DFT results

TiCo2Mn in Fm-3m, (110) surface, 8.0 Å film by RPBE (remark: doubtful) -> electron work function 4.3 eV
SnHfS2Se2, Sb on the Sn site (Sb_Sn) in a sheet, 25% Sb doping by DFT-PBEsol -> electron work function 5.8 eV
rock-salt ScS in Fm-3m, (001) surface, 7.7 Å film by DFT-PBEsol -> electron work function 2.9 eV
ZrTaN, (100) thin film, ~8 Å thick, outermost Zr replaced by Nb by DFT-PBE -> electron work function 4.1 eV
BaAu2PbO4 in C2/m, (010) surface, 9.5 Å film by DFT-PBE (remark: doubtful) -> electron work function 4.6 eV
AuHf2 in I4/mmm, #139, (001) face, 5.8 Å thick film by PW91 -> electron work function 4.0 eV
titanium monoxide, (11-20) thin film, with a thickness of about 8 Å by DFT-PBE -> electron work function 3.7 eV
titanium monoselenide in Pnma, #62, (001) face, 6.2 Å thick film by DFT-PBEsol -> electron work function 4.0 eV
beta-antimony tetroxide, (001) face, 6.5 Å thick film by DFT-PBEsol -> electron work function 6.3 eV
rhombohedral graphite (carbon), two-dimensional structure, 5L by DFT-HSE06 (remark: doubtful) -> electron work function 4.3 eV [experiment: C (P63/mmc): work function = 4.8 eV (film, 7 layers, Kelvin probe force microscopy in ultra-high vacuum)]
PtMnAs in F-43m, #216, (110) face, 10.5 Å thick film by DFT-PBE -> electron work function 4.6 eV
Ni2Pt in Immm, #71, (001) face, 15.5 Å thick film by DFT-r2SCAN -> electron work function 4.4 eV
AlCu, (001) film, about 13 Å thick (on the ordered crystal's own axes), with Ag for the outermost Cu by DFT (LDA) -> electron work function 4.4 eV
AuCo3 in Pm-3m, #221, (111) face, 8.4 Å thick film by DFT-PBEsol -> electron work function 5.2 eV
Ta2HfSi6 in C222, #21, (001) face, 19.9 Å thick film by DFT-PBEsol -> electron work function 4.3 eV
rutile WO2 in P42/mnm, (001) surface, 9.3 Å film by DFT-PBE -> electron work function 3.3 eV [experiment: WO2 (P21/c): work function = 4.95 eV]
FeCo in Cmmm, #65, (100) face, 4.2 Å thick film by DFT (LDA) -> electron work function 3.6 eV
NbS2 in P42/mnm, (100) surface, 9.0 Å film by DFT-PBEsol -> electron work function 5.5 eV
FeN, (110) film, about 9 Å thick, with Al for the outermost Fe by DFT (LDA) -> electron work function 4.7 eV
B20 NiSi in P213, (001) surface, 4.5 Å film by DFT-PBEsol -> electron work function 4.8 eV [experiment: NiSi (Pnma): work function = 4.7 eV]
hexagonal molybdenum phosphide, (11-20) face, 11.4 Å thick film by RPBE -> electron work function 4.5 eV
CoNi2Al3 in Cmmm, (010) surface, 18.4 Å film by DFT-PBE -> electron work function 4.8 eV
Ni2GeSi in P21, #4, (100) face, 14.0 Å thick film by PW91 -> electron work function 4.5 eV
Zr3Al in Pm-3m, (111) surface, 10.0 Å film by DFT-PBEsol -> electron work function 4.2 eV